{"compound": "magnetite (Fe3O4)", "method": "GGA-PBE", "remark": "not the ground state", "a [Å]": 8.517, "ρ_calc [g cm⁻³]": 4.978, "mean NN distance [Å]": 1.976, "experiment": "a = 8.394 Å (magnetite, inverse spinel, Fe:O ratio 0.750), density = 5.2 g/cm³ (293 K)"}
{"compound": "tetragonal PtS", "space_group": "P42/mmc, no. 131", "method": "GGA-PBE", "a [Å]": 3.530, "unit cell dimension c [Å]": 6.108, "ρ_calc [g cm⁻³]": 9.913, "mean NN distance [Å]": 2.334, "experiment": "a = 3.48, c = 6.11 Å (tetragonal, X-ray diffraction), density = 10.254 g/cm³ (cooperite, X-ray)"}
{"compound": "trigonal Al2B4N5P", "space_group": "P3m1, no. 156", "method": "PBE+D3(BJ)", "a [Å]": 2.650, "unit cell dimension c [Å]": 18.38, "ρ_calc [g cm⁻³]": 2.945, "mean NN distance [Å]": 1.706}
{"compound": "ilmenite-type MgSiO3", "system": "-3% isotropic strain within the (0001) plane", "method": "GGA-PBE", "a [Å]": 4.653, "unit cell dimension c [Å]": 13.92, "ρ_calc [g cm⁻³]": 3.834, "mean NN distance [Å]": 1.806, "smallest first-neighbour distance of silicon [Å]": 1.763, "distance from Si to its farthest first-shell neighbor [Å]": 1.825, "experiment": "unstrained MgSiO3 (R-3): a = 4.729, c = 13.559 Å (diffraction); unstrained MgSiO3 (ilmenite structure, R-3): density = 3.795 g/cm³ (298 K)"}
{"compound": "tetragonal BaTiO3", "system": "pressure: 8 GPa", "method": "GGA-PBEsol", "a [Å]": 3.922, "unit cell dimension c [Å]": 3.937, "ρ_calc [g cm⁻³]": 6.392, "mean NN distance [Å]": 2.093, "smallest first-neighbour distance of titanium [Å]": 1.892, "distance from Ti to its farthest first-shell neighbor [Å]": 2.045, "experiment": "BaTiO3 (P4mm) at ambient pressure: density = 6.04 g/cm³; BaTiO3 (tetragonal perovskite, P4mm) at ambient pressure: a = 3.99, c = 4.03 Å (298 K, diffraction)"}
{"compound": "monoclinic Ti2IrPtSi4", "space_group": "Pm, no. 6", "system": "+3% isotropic strain within the (100) plane", "method": "LDA", "a [Å]": 4.919, "length of lattice vector b [Å]": 4.047, "unit cell dimension c [Å]": 5.748, "ρ_calc [g cm⁻³]": 8.645, "mean NN distance [Å]": 2.500, "smallest first-neighbour distance of titanium [Å]": 2.549}
{"compound": "orthorhombic DyY2MnC7", "space_group": "Cmcm, no. 63", "method": "GGA-PBE", "a [Å]": 3.463, "length of lattice vector b [Å]": 13.02, "unit cell dimension c [Å]": 11.68}
{"compound": "trigonal GeTi3O8", "space_group": "P312, no. 149", "system": "-4.5% uniaxial deformation along [0001]", "method": "GGA-PBEsol", "a [Å]": 5.889, "unit cell dimension c [Å]": 18.20, "ρ_calc [g cm⁻³]": 2.092, "mean NN distance [Å]": 1.766, "smallest first-neighbour distance of germanium [Å]": 1.727, "distance from Ge to its farthest first-shell neighbor [Å]": 1.741}
{"compound": "orthorhombic TiZr2NbSi4", "space_group": "Pmm2, no. 25", "method": "GGA-PBEsol", "a [Å]": 3.718, "length of lattice vector b [Å]": 7.645, "unit cell dimension c [Å]": 4.560, "ρ_calc [g cm⁻³]": 5.580, "mean NN distance [Å]": 2.662}
{"compound": "Co3Pd2Ni3", "space_group": "Pm", "method": "GGA-PBE", "a [Å]": 4.486, "length of lattice vector b [Å]": 2.602, "unit cell dimension c [Å]": 8.353, "ρ_calc [g cm⁻³]": 9.636, "mean NN distance [Å]": 2.503, "conventional unit-cell parameter β [degrees]": 90.89}
{"compound": "orthorhombic Ba2Ta2O7", "space_group": "Imma, no. 74", "system": "+2.25% isotropic strain within the (010) plane", "method": "r²SCAN", "a [Å]": 7.825, "length of lattice vector b [Å]": 10.49, "unit cell dimension c [Å]": 8.161, "ρ_calc [g cm⁻³]": 7.421, "mean NN distance [Å]": 2.097, "smallest first-neighbour distance of tantalum [Å]": 1.947}
{"compound": "rhombohedral SnTiC2", "space_group": "R-3m, no. 166", "system": "-1.2% isotropic strain within the (0001) plane", "method": "GGA-PBEsol", "a [Å]": 3.173, "unit cell dimension c [Å]": 15.64, "ρ_calc [g cm⁻³]": 6.960, "mean NN distance [Å]": 2.224, "smallest first-neighbour distance of carbon [Å]": 2.199, "distance from C to its farthest first-shell neighbor [Å]": 2.300}
{"compound": "trigonal ordered Cd0.375Zn0.625S", "space_group": "P3m1, no. 156", "system": "+3% uniaxial deformation along [1-100]", "method": "r²SCAN", "a [Å]": 3.996, "unit cell dimension c [Å]": 25.90, "ρ_calc [g cm⁻³]": 4.360, "mean NN distance [Å]": 2.390, "smallest first-neighbour distance of zinc [Å]": 2.326, "distance from Zn to its farthest first-shell neighbor [Å]": 2.414}
{"compound": "orthorhombic Zr4CN3", "space_group": "Cmmm, no. 65", "system": "-1% uniaxial deformation along [001]", "method": "GGA-PBE", "a [Å]": 6.567, "length of lattice vector b [Å]": 9.263, "unit cell dimension c [Å]": 3.239, "ρ_calc [g cm⁻³]": 7.061, "mean NN distance [Å]": 2.301, "smallest first-neighbour distance of zirconium [Å]": 2.295}
{"compound": "monoclinic HgZn4S3Se2", "space_group": "Cm, no. 8", "method": "GGA-PBEsol", "a [Å]": 6.782, "length of lattice vector b [Å]": 3.915, "unit cell dimension c [Å]": 16.43, "ρ_calc [g cm⁻³]": 5.506, "mean NN distance [Å]": 2.371, "conventional unit-cell parameter β [degrees]": 97.93}
{"compound": "ZrHfMo4N6", "space_group": "P-3m1", "system": "-3% uniaxial strain along [0001]", "method": "GGA-PBEsol", "a [Å]": 2.921, "unit cell dimension c [Å]": 16.71, "ρ_calc [g cm⁻³]": 9.919, "mean NN distance [Å]": 2.171, "smallest first-neighbour distance of hafnium [Å]": 2.219, "distance from Hf to its farthest first-shell neighbor [Å]": 2.219}
{"compound": "rhombohedral NaAsS2", "space_group": "R-3m, no. 166", "system": "pressure: 4.5 GPa", "method": "GGA-PBEsol", "a [Å]": 3.638, "unit cell dimension c [Å]": 19.22, "ρ_calc [g cm⁻³]": 3.664, "mean NN distance [Å]": 2.590, "average As-site bond length (6 nearest neighbors) [Å]": 2.535, "experiment": "NaAsS2 (monoclinic, P21/c) at ambient pressure: density = 2.86 g/cm³ (directly measured density)"}
{"compound": "trigonal TaWS2Se2", "space_group": "P3m1, no. 156", "method": "r2SCAN+D3(BJ)", "a [Å]": 3.310, "unit cell dimension c [Å]": 12.62, "ρ_calc [g cm⁻³]": 8.141, "mean NN distance [Å]": 2.478, "smallest first-neighbour distance of tungsten [Å]": 2.427, "distance from W to its farthest first-shell neighbor [Å]": 2.540}
{"compound": "monoclinic ordered NiP0.5As0.5", "space_group": "C2/m, no. 12", "method": "GGA-PBEsol", "a [Å]": 11.50, "length of lattice vector b [Å]": 3.494, "unit cell dimension c [Å]": 6.062, "ρ_calc [g cm⁻³]": 7.114, "mean NN distance [Å]": 2.293, "conventional unit-cell parameter β [degrees]": 121.1}
{"compound": "tetragonal Sr2TiZrO6", "space_group": "P4/mmm, no. 123", "method": "GGA-PBEsol", "a [Å]": 4.032, "unit cell dimension c [Å]": 7.997, "ρ_calc [g cm⁻³]": 5.241, "mean NN distance [Å]": 2.132, "smallest first-neighbour distance of strontium [Å]": 2.761, "distance from Sr to its farthest first-shell neighbor [Å]": 2.920}
{"compound": "orthorhombic AlB5P6", "space_group": "Amm2, no. 38", "system": "pressure: 6 GPa", "method": "PBE+D3(BJ)", "a [Å]": 6.061, "length of lattice vector b [Å]": 3.241, "unit cell dimension c [Å]": 17.37, "ρ_calc [g cm⁻³]": 2.598, "mean NN distance [Å]": 1.865, "smallest first-neighbour distance of boron [Å]": 1.768}
{"compound": "zinc-blende AlP", "method": "LDA", "a [Å]": 5.443, "ρ_calc [g cm⁻³]": 2.388, "mean NN distance [Å]": 2.357, "smallest first-neighbour distance of aluminum [Å]": 2.357, "distance from Al to its farthest first-shell neighbor [Å]": 2.357, "experiment": "a = 5.463 Å (cubic), density = 2.4 g/cm³ (cubic, 300 K)"}
{"compound": "orthorhombic CaMg4Co", "space_group": "Cmmm, no. 65", "method": "GGA-PBE", "a [Å]": 12.73, "length of lattice vector b [Å]": 19.10, "unit cell dimension c [Å]": 4.354}
{"compound": "hexagonal CrMoN2", "space_group": "P63/mmc, no. 194", "method": "GGA-PBE", "remark": "doubtful", "a [Å]": 2.771, "unit cell dimension c [Å]": 10.94, "ρ_calc [g cm⁻³]": 8.029, "mean NN distance [Å]": 2.071}
{"compound": "monoclinic WMo2", "space_group": "C2/m, no. 12", "system": "-1% isotropic strain within the (001) plane", "method": "GGA-PBEsol", "a [Å]": 9.317, "length of lattice vector b [Å]": 4.395, "unit cell dimension c [Å]": 5.442, "ρ_calc [g cm⁻³]": 13.62, "mean NN distance [Å]": 2.689, "smallest first-neighbour distance of tungsten [Å]": 2.688}
{"compound": "hexagonal ZrCr6Ge6", "space_group": "P6/mmm, no. 191", "method": "GGA-PBE", "a [Å]": 5.053, "unit cell dimension c [Å]": 8.292}
{"compound": "IrCo3GeSi3", "space_group": "R3", "method": "GGA-PBE", "a [Å]": 6.445, "unit cell dimension c [Å]": 7.998, "ρ_calc [g cm⁻³]": 9.107, "mean NN distance [Å]": 2.360, "smallest first-neighbour distance of silicon [Å]": 2.346, "distance from Si to its farthest first-shell neighbor [Å]": 2.961}
{"compound": "orthorhombic In6PNAs4", "space_group": "Pmm2, no. 25", "system": "+1.2% isotropic strain within the (001) plane", "method": "GGA-PBEsol", "a [Å]": 4.191, "length of lattice vector b [Å]": 12.71, "unit cell dimension c [Å]": 5.728, "ρ_calc [g cm⁻³]": 5.626, "mean NN distance [Å]": 2.457, "smallest first-neighbour distance of arsenic [Å]": 2.610}
{"compound": "tetragonal MnCo3Cr8O16", "space_group": "P-4m2, no. 115", "method": "PBE+U", "a [Å]": 6.009, "unit cell dimension c [Å]": 8.502}
{"compound": "rhombohedral Re3O4", "space_group": "R-3m, no. 166", "system": "pressure: 9 GPa", "method": "GGA-PBEsol", "a [Å]": 5.117, "unit cell dimension c [Å]": 18.64, "ρ_calc [g cm⁻³]": 14.68, "mean NN distance [Å]": 2.035, "smallest first-neighbour distance of oxygen [Å]": 1.966, "distance from O to its farthest first-shell neighbor [Å]": 2.147}
{"compound": "Rb2CrVF10", "space_group": "Pmc21", "method": "PBE+U", "a [Å]": 5.711, "length of lattice vector b [Å]": 7.879, "unit cell dimension c [Å]": 10.55}
{"compound": "rhombohedral Cs2O", "space_group": "R-3m, no. 166", "system": "-3% isotropic strain within the (0001) plane", "method": "GGA-PBE", "a [Å]": 4.136, "unit cell dimension c [Å]": 22.89, "ρ_calc [g cm⁻³]": 4.141, "mean NN distance [Å]": 2.855, "smallest first-neighbour distance of oxygen [Å]": 2.855, "distance from O to its farthest first-shell neighbor [Å]": 2.855, "experiment": "unstrained Cs2O (R-3m): a = 4.256, c = 18.99 Å (X-ray powder diffraction); unstrained Cs2O (hexagonal, R-3m): density = 4.65 g/cm³ (298 K)"}